compound  symmetry  system  theory  remark  result  experimental value
SrCaIr$_2$O$_6$  Amm2  -  GGA-PBE  -  average distance from Sr to its 8 nearest neighbors 2.561 Å  -
(11$\bar{2}$0) ordered CdS$_{0.75}$Te$_{0.25}$ surface  R$\bar{3}$m  film thickness 9.7 Å  r2SCAN meta-GGA  -  mean distance to the closest neighbouring atom 2.666 Å; slab thickness between the outermost nuclei 8.914 Å; minimum distance between any two atoms 2.586 Å  -
(11$\bar{2}$0) NaBiS$_2$ surface  R$\bar{3}$m  film thickness 8.0 Å  WC  -  computed VBM–CBM gap 1.8 eV  NaBiS2 (alloy, Fm-3m): band gap 1.4 eV (nanostructure, optical absorption)
(100) Sr$_2$ZrTiO$_6$ surface  I4/m  film thickness 11.2 Å  GGA-PBE  -  ionization potential (IP) 6.1 eV  -
Zr$_2$Sn$_2$SSe$_7$  Cm  two-dimensional crystal, 2-layer-thick film  PBE+D3(BJ)  -  average DOS within approximately ±0.2 eV of the Fermi level 0.195 states/eV per atom  -
CuSnO$_2$  P4mm  two-dimensional crystal, 3-layer-thick film  PBE+D3(BJ)  doubtful  cleaving energy 0.4 J/m^2  -
W  Im-3m  (110) surface, 11.2 Å film  GGA-PBEsol  -  mean distance to the closest neighbouring atom 2.683 Å; slab thickness between the outermost nuclei 8.783 Å; minimum distance between any two atoms 2.670 Å  -
ordered Mg$_{0.5}$Zn$_{0.5}$Se  -  slab model of the (11$\bar{2}$0) surface, about 8 Å thick, with tellurium in place of the outermost selenium  HSE06@PBE  -  CBM depth below vacuum 3.3 eV  -
SnSiS2Se2  C2  neutral Si-on-Sn antisite, under +3% of biaxial strain in the (001) plane ({110} on the underlying tetragonal axes), 30-atom cell, from the pure elements  PBEsol+D3(BJ)  doubtful: it includes the strain energy of another functional's geometry  formation enthalpy -0.3 eV  -
GaSe  -  mercury-for-gallium substitution ($\mathrm{Hg_{Ga}}$) in a sheet, -1% in-plane biaxial strain, 5.56% Hg doping  GGA-PBEsol  doubtful  WF 5.8 eV  -
Pd$_2$GaSb  Pmn2$_1$  -  GGA-PBEsol  -  unit cell dimension a 3.753 Å; unit-cell parameter b 5.927 Å; lattice parameter c 6.273 Å; ρ$_{calc}$ 9.622 g/cm³; mean distance to the closest neighbouring atom 2.568 Å; minimum distance between any two atoms 2.525 Å  -
YSc2InN4  I4/mmm  -  PET-OMAD-S (machine-learned potential)  -  lowest zone-centre optic mode frequency (negative when imaginary) 142.4 1/cm  -
(010) B$_3$N$_2$P surface  Cm  film thickness 6.7 Å  GGA-PBE  -  ionization potential (IP) 5.7 eV  -
ScInGaAlS$_6$  R3  -  GGA-PBE  -  unit cell dimension a 6.347 Å; lattice parameter c 17.30 Å  -
CsTaTe3  P63/mmc  Tl atom occupying a Cs lattice site (Tl_{Cs}), 1 in 6  LAK  doubtful: the cells may differ in a second way, such as a distortion that only some of them made, so their differences needn't come from the stated change  average DOS within approximately ±0.4 eV of the Fermi level 0.309 states/eV per atom  -
Mo2S3Se  -  P substituting for S (site 2 of 3) in a sheet, 8.33% P  r2SCAN meta-GGA  doubtful  CBM depth below vacuum 5.5 eV  -